Crystal & Symmetry & Case & Theory & Remark & Result & experimental value \\
\hline
Pb$_3$S$_2$Se & P2$_1$/m & - & GGA-PBEsol & doubtful: it relaxed to a cell whose proportions differ from the given one's by over 8% & lowest ω$_{opt}$(Γ) (< 0 if imaginary) 31.01 cm⁻¹ & - \\
AlGa$_6$PAs$_6$ & R3m & neutral vacancy on the gallium sublattice (site 6 of 6), 42-atom supercell, referenced to the pure elements & r2SCAN+D3(BJ) & doubtful & formation enthalpy 3.76 eV & - \\
InTi$_4$SbN$_2$ & P$\bar{6}$m2 & (11$\bar{2}$0) face, film 7.9 angstroms in thickness & MACE-MPA-0 (machine-learned potential) & - & surface formation energy 1.49 J/m² & - \\
Ga$_4$NP$_2$Sb & Pmm2 & neutral vacancy on the gallium sublattice (next to 2 N), 32-atom supercell, referenced to the pure elements & r2SCAN+SOC & doubtful: it includes the strain energy of another functional's geometry & formation enthalpy 0.18 eV & - \\
Zr$_4$HfC$_4$N & I4/mmm & (110) face, film 9.3 angstroms in thickness & HSEsol & - & workfunction 3.61 eV & - \\
Ir$_3$MgSr$_2$Sb$_4$ & P$\bar{4}$m2 & neutral vacancy on the antimony sublattice (site 1 of 3), 30-atom simulation cell & r2SCAN+SOC & - & electronic DOS in a window of about ±0.4 eV centered on the Fermi energy 0.542 states/eV per atom & - \\
IrPtSi & P4/nmm & - & SOGGA11 & - & electronic DOS in a window of about ±0.4 eV centered on the Fermi energy 0.462 states/eV per atom & - \\
Pt$_2$SnZrS$_8$ & P$\bar{3}$m1 & neutral vacancy on the sulfur sublattice (site 4 of 4), 36-atom supercell, referenced to the pure elements & HSE06+D3(BJ) & doubtful: it includes the strain energy of another functional's geometry & formation enthalpy 2.71 eV & - \\
ordered Zr$_{0.5}$Ti$_{0.5}$Mn$_2$ & - & (10$\bar{1}$0) slab, t ≈ 12 Å, outermost Mn atoms replaced with Co & GGA-PBEsol & doubtful & electronic DOS in a window of about ±0.2 eV centered on the Fermi energy 1.329 states/eV per atom; spin polarization near E$_F$ -5.84 %; maximum site-projected spin moment 1.150 μ_B & - \\
Ru$_4$NbHf$_5$ & P4/mmm & (101) face, film 12.6 angstroms in thickness & optB88-vdW & doubtful: it includes the strain energy of another functional's geometry & surface formation energy 2.80 J/m² & - \\
ordered Ta$_{2.5}$Nb$_{0.5}$Rh & P$\bar{4}$m2 & neutral vacancy on the tantalum sublattice (site 1 of 2), 32-atom supercell, referenced to the pure elements & PET-OMAD-S (machine-learned potential) & - & formation enthalpy 2.99 eV & - \\
TiS2 & C2/m & - & rVV10 & - & cell volume per atom 19.9 Å³/atom & TiS2 (P-3m1): volume 19.14 Å³/atom (diffraction) \\
Al$_5$AsSe$_4$ & Immm & - & HSE06 & - & cell volume per atom 19.4 Å³/atom & - \\
V3CoNi2 & P4/mmm & (110) surface, 5.3 Å film & HSE06 & doubtful: it includes the strain energy of another functional's geometry & surface formation energy 2.93 J/m² & - \\
CoFe$_4$ & P$\bar{3}$m1 & nickel substituting for iron (site 3 of 4), doped with 12.5% nickel & r²SCAN & - & electronic DOS in a window of about ±0.4 eV centered on the Fermi energy 0.970 states/eV per atom; spin polarization near E$_F$ -72.86 %; net spin magnetisation per cell 23.89 μ_B; maximum site-projected spin moment 2.879 μ_B & - \\
PdRu$_2$Hf$_3$ & P4/mmm & - & r²SCAN & - & cell volume per atom 17.3 Å³/atom & - \\
ordered Sc$_3$In$_{0.25}$Al$_{0.75}$ & P4/mmm & germanium substituting for aluminum (site 2 of 2), substitution level 1/6 & HISS & - & electronic DOS in a window of about ±0.4 eV centered on the Fermi energy 1.103 states/eV per atom & - \\
NiPt$_3$Fe$_4$ & P4/mmm & (110) face, film 9.4 angstroms in thickness & HSE06 & doubtful: it includes the strain energy of another functional's geometry & surface formation energy 2.04 J/m² & - \\
ZnHf$_2$N & R$\bar{3}$m & (11$\bar{2}$0) face, film 9.6 angstroms in thickness & r2SCAN+SOC & - & theoretical energy band gap 0.00 eV & - \\
dicalcium plumbide & Pnma & neutral vacancy on the calcium sublattice (13-fold site), 24-atom host supercell, Pb-rich regime & r²SCAN & doubtful: it includes the strain energy of another functional's geometry & formation enthalpy 0.69 eV & - \\
ZnAg$_4$Sr & P3m1 & calcium substituting for strontium, substitution level 1/9 & GGA-PBEsol & - & electronic DOS in a window of about ±0.4 eV centered on the Fermi energy 0.402 states/eV per atom & - \\
Ca$_2$AsI & R$\bar{3}$m & neutral native iodine interstitial, 28-atom supercell, referenced to the pure elements & LDA & doubtful: it includes the strain energy of another functional's geometry & formation enthalpy 0.39 eV & - \\
Sn$_2$Al$_3$ZnCa$_3$ & P$\bar{6}$2m & - & GGA-PBEsol & - & formation energy per atom -0.44 eV/atom & - \\
ZnSr$_2$Ba & - & (110) slab, approximately 8 Å thick, indexed in the unit cell of the ordered structure & r²SCAN & - & workfunction 2.45 eV & - \\